First-principles data

## nickel orthovanadate (Cmce, No. 64)
optB88-vdW results
average volume per atom: 11 A^3/atom
measured: volume = 10.65 Å³/atom (diffraction)

## hafnium indium carbide MAX phase
LAK results
unit cell dimension a: 3.344 Å
lattice parameter c: 15.018 Å
measured: a = 3.3, c = 14.73 Å (MAX phase)

## NaCl-type neodymium(III) nitride
r2SCANh results
average volume per atom: 17 A^3/atom
measured: volume = 17.18 Å³/atom (diffraction)

## orthorhombic silicon(IV) sulfide
MACE-MPA-0 (a learned potential that was trained on PBE), at its own relaxed structure and not DFT's results
formation energy per atom: -0.7 eV atom⁻¹
measured: formation enthalpy = -250 kJ/mol, or -0.88 eV/atom (298 K, thermochemical tables)